| compound | space group | system | theory | result | experiment |
|---|---|---|---|---|---|
| cubic cadmium telluride | - | - | PBE+D3(BJ) | volume 34 Å³ per atom | volume = 34.01 Å³/atom (diffraction) |
| Ag2PbSnO4 | P-3m1 | at 4 GPa | revPBE | density of states within about 0.2 eV of the Fermi level 0.321 states/eV per atom | - |